Computed values

[DFT (PBEsol)] TaLiF6 [R-3, No. 148]: elastic constant C33 = 41.76 GPa, elastic constant C44 = 3.04 GPa, Poisson's ratio (Hill average) = -0.055
[DFT (PBEsol)] ordered Mg0.5Zn0.5O [R-3m, No. 166], +3% biaxial strain in the (0001) plane: volume = 9.9 Å³ per atom
[HSE06@PBE] Ca3BN3 [P4/mmm, No. 123], -3.6% biaxial strain in the (001) plane, other dimensions held: calculated band gap = 1.64 eV
[GW (G0W0 from LDA)] zinc-blende BeS [F-43m, No. 216]: calculated band gap = 4.62 eV [lab value: band gap 5.5 eV]
[LAK] GaYN2 [P-4m2, No. 115]: lowest optical phonon at the zone centre (negative if imaginary) = 177.2 cm⁻¹
[rev-vdW-DF2] SnInNb6 [Pm-3, No. 200]: density of states within about 0.4 eV of the Fermi level = 1.283 states/eV per atom
[SevenNet-l3i5 (machine-learned potential)] rutile-type IrO2, +1.6% biaxial strain in the (001) plane: volume = 11.2 Å³ per atom [lab value: unstrained IrO2 (P42/mnm): volume 10.68 Å³/atom (diffraction)]
[DFT (PBE)] AlSrSi [P-6m2, No. 187]: density of states within about 0.2 eV of the Fermi level = 0.421 states/eV per atom, mean Fermi velocity = 5.739 10⁵ m/s
[DFT (PBEsol)] MgCu2-type Al2Sc: density = 3.082 g/cm³, mean distance to the nearest neighbour = 2.814 Å, lattice constant a = 7.527 Å, mean distance from the Sc site to its 16 nearest neighbours = 3.155 Å [lab value: density 3.017 g/cm³ (X-ray density), a = 7.58 Å (powder XRD)]
[rSCAN] RhCu [P4/mmm, No. 123]: density of states within about 0.4 eV of the Fermi level = 1.389 states/eV per atom
[WC] GaBP2 [P-4m2, No. 115]: calculated band gap = 0.25 eV
[RPBE] Nb2VCN2 [I4/mmm, No. 139]: density of states within about 0.2 eV of the Fermi level = 0.533 states/eV per atom
[DFT (PBEsol)] AlB2-type YB2, -1.2% biaxial strain in the (0001) plane: resistivity at 300 K = 12.4 μΩ cm [lab value: unstrained YB2 (P6/mmm): resistivity 39 μΩ cm (300 K)]
[MACE-MPA-0 (machine-learned potential)] WMoCSi [P3m1]: shear modulus (Hill average) = 86.06 GPa, Young's modulus (Hill average) = 229.8 GPa, elastic constant C11 = 344.7 GPa, elastic constant C12 = 159.3 GPa, elastic constant C13 = 187.1 GPa, elastic constant C33 = 335.8 GPa
[DFT (PBE)] zinc-blende InP [F-43m, No. 216]: volume = 26.3 Å³ per atom [lab value: volume 25.27 Å³/atom (diffraction)]
[DFT (PBEsol)] HfTi2CN2 [I4/mmm, No. 139]: lattice constant a = 3.101 Å, lattice constant c = 12.92 Å, density = 8.399 g/cm³, mean distance to the nearest neighbour = 2.110 Å